We ran PET-MAD-S 1.6 (machine-learned potential) on ordered MgS0.5Se0.5 in No. 115 (+1.5% equibiaxial strain in (100)) and found that its volume is 24.9 Å³ per atom.
When TiPtPd2 in Cmcm is calculated with SevenNet-0 (machine-learned potential), the volume is 15.3 Å³ per atom.
When V2Au2MgBaO8 in No. 147 is calculated with PBEsol, the volume is 13.5 Å³ per atom.
When wurtzite zinc selenide (pressurized to 1 GPa) is calculated with LDA, the volume is 21.3 Å³ per atom. Measurements on ZnSe (P63mc) at ambient pressure find a volume of 22.39 Å³/atom (diffraction).
We ran PBEsol on HgAg2GeS2Te2 in No. 42 and found that its volume is 26.7 Å³ per atom.
We ran vdW-DF3-opt1 on Al2Ni3Ca in No. 191 (pressurized to 2 GPa) and found that its volume is 14.5 Å³ per atom.
When NbHf3N4 in No. 47 is calculated with r2SCAN, the volume is 11.4 Å³ per atom.
We ran vdW-DF3-opt1 on HfTaSi in No. 69 and found that its volume is 16.9 Å³ per atom.
We ran PBEsol on Sn2Ti3Zr3P in No. 189 and found that its volume is 18.8 Å³ per atom.
We ran PET-OMat-S (machine-learned potential) on IrRu3GeSi3 in No. 146 and found that its volume is 13.8 Å³ per atom.
We ran HSE06 on Ag2Ta3 in No. 69 and found that its volume is 17.6 Å³ per atom.
When hexagonal tungsten mononitride in No. 187 is calculated with OFR2, the volume is 10.2 Å³ per atom. Experiment gives it a volume of 10.23 Å³/atom (diffraction).
We ran MACE-MPA-0 (machine-learned potential) on InRh2Fe in No. 123 (-3% [100] uniaxial strain) and found that its volume is 15.2 Å³ per atom.
When Cs4RbCuO2Se in P4/mmm is calculated with MACE-MPA-0 (machine-learned potential), the volume is 36.1 Å³ per atom.
When diamond-cubic Ge in Fd-3m is calculated with GFN1-xTB (tight binding), the volume is 24.4 Å³ per atom. When Ge (Fd-3m) is measured, the volume is 22.63 Å³/atom (298 K, diffraction).
We ran HSE06 on NbCoNiAl in F-43m (at 6 GPa) (remark: doubtful) and found that its volume is 13.0 Å³ per atom.